First-principles data

| crystal | symmetry | system | theory | remark | result | measured |
|---|---|---|---|---|---|---|
| Ba1 Cl6 Sr2 | P$\bar{6}$, #174 | -3% isotropic strain within the (0001) plane | PET-OMat-S (machine-learned potential) | - | average volume per atom 26.6 Å^3/atom | - |
| S1 Se3 W1 Zr1 | P3m1, #156 | - | SCAN | - | computed E$_g$ 0.00 eV | - |
| C2 Ta1 Ti1 | P4/mmm, #123 | - | r²SCAN | - | electronic density of states near the Fermi level (within about 0.2 eV) 0.280 states/eV per atom; average band velocity magnitude at E$_F$ 7.204 10⁵ m/s; Hill shear modulus 229.8 GPa; VRH-averaged elastic modulus E 550.9 GPa; C11 600.1 GPa; C12 187.3 GPa | - |
| CaGa2S4 | Cccm | +0.75% uniaxial strain along [100] | PBEsol | - | average volume per atom 21.4 Å^3/atom | unstrained CaGa2S4 (P21/c): volume 22.55 Å³/atom (270 K, diffraction) |
| WS$_2$ (tungsten(IV) sulfide) | P6$_3$/mmc, #194 | +1.5% strain applied along the [1$\bar{1}$00] axis | PBE+D3(BJ) | - | ε$_s$ 11.7 | - |
| Al1 La6 Pb1 | P4/mmm, #123 | - | PBE | - | electronic density of states near the Fermi level (within about 0.2 eV) 1.440 states/eV per atom; Hill shear modulus 21.25 GPa; VRH-averaged elastic modulus E 54.35 GPa; C11 60.03 GPa; C12 32.25 GPa; C13 31.38 GPa | - |
| C2 Mo1 Ta1 | R$\bar{3}$m, #166 | - | PET-OMat-S (machine-learned potential) | - | E$_f$ -0.26 eV/atom | - |
| Al1 Ga1 In6 N8 | P3m1, #156 | - | GFN1-xTB (tight binding) | without LO-TO splitting | maximum zone-center phonon frequency (no LO-TO splitting) 490 cm^-1 | - |
| ordered W$_{0.75}$Mo$_{0.25}$O$_3$ | P4mm, #99 | - | PET-MAD-S 1.6 (machine-learned potential) | - | average volume per atom 14.0 Å^3/atom | - |
| ordered AlTe$_{0.5}$Se$_{0.5}$ | P4/mmm, #123 | same cell size and shape as In$_2$TeSe | r²SCAN | doubtful | electronic density of states near the Fermi level (within about 0.2 eV) 0.503 states/eV per atom; average band velocity magnitude at E$_F$ 6.824 10⁵ m/s | - |
| As1 Cl1 Mg2 | R3m, #160 | - | PBE | - | lowest Γ-point phonon frequency excluding acoustic modes (imaginary reported as negative) 57.29 cm^-1 | - |
| Sr2ZrTiO6 | Fm-3m | -1% biaxial strain in the (111) plane | r²SCAN | doubtful | hole effective mass (harmonic mean over directions) 1.228 m₀ | - |
| PbSiO3 | R32 | - | MACE-MPA-0 (machine-learned potential) | - | E$_f$ -1.75 eV/atom | PbSiO3 (phase not stated): formation enthalpy -1145 kJ/mol, or -2.3734 eV/atom (298 K) |
| Re1 S1 Te1 | P$\bar{6}$m2, #187 | at 2 GPa | PBE+D3(BJ) | - | lattice parameter along the a axis 3.281 Å; unit-cell edge length c 12.49 Å; volumetric mass density 9.863 g/cm^3; ⟨d$_{NN}$⟩ 2.549 Å; d$_{min}$(Re–first shell) 2.391 Å; longest Re–X distance (X = first-shell neighbor) 2.706 Å | - |
| YAlN2 | P4/mmm | - | PW91 | - | B$_0$ 176 GPa | - |
| RuCuAl | F-43m | - | r²SCAN | - | E$_f$ 0.19 eV/atom | - |